1. Ca4PBiCl2 [#10]: DSH calculated Eg 1.47 eV
2. InGaAl6N8 [#156]: evGW0@r2SCAN calculated Eg 2.58 eV
3. Rb2AuCl [#123]: HSE12s calculated Eg 1.62 eV
4. molybdenum [#66]: HISS calculated Eg 0.00 eV; vs experimental value: Mo (Im-3m): band gap 0 eV (a metal, no gap)